Simulation summary

crystal; symmetry; case; observed; theory; remark; calculated band gap Eg [eV]
Mn2As; F-43m; (110) surface, 3.9 Å film; -; HISS; -; 0.00
Mn3FePdNi5; Pmm2, No. 25; -; -; r2SCAN meta-GGA; doubtful: it relaxed to a cell whose proportions differ from the given one's by over 8%; 0.00
RbScTe2; R-3m, No. 166; (11-20) facet, 4.3 Å thick film; -; HISS; -; 3.01
ZnGa2SeTe3; P1, No. 1; -; -; HSEsol; -; 1.75
BaLa4; I4/mmm; (101) surface, 3.7 Å film; -; HSE06 hybrid DFT; -; 0.00
SnSSe; P2/m, No. 10; 2D slab, 2-layer; SnSSe (alloy, P-3m1): band gap = 1.59 eV (nanostructure, diffuse reflectance); r2SCAN meta-GGA; -; 1.26
LiCu3TiTe4; P-43m, No. 215; -; band gap = 1.34 eV (powder, diffuse reflectance); rSCAN; -; 1.18
Ta5Ru6Pt; Immm, No. 71; (0 1 0) facet, 10.2 Å thick film; -; HSE06 hybrid DFT; -; 0.00
BaMgPdAl; R3m, No. 160; (11-20) facet, 8.9 Å thick film; -; mBEEF; -; 0.00
Zr4AuGe; P4/mcc, No. 124; (1 0 1) facet, 4.2 Å thick film; -; HSEsol; -; 0.00
FeZn2; Cmcm, No. 63; (0 0 1) facet, 6.3 Å thick film; -; HISS; -; 0.00
In3Ga5Se4S4; Pm; -; -; HISS; -; 2.12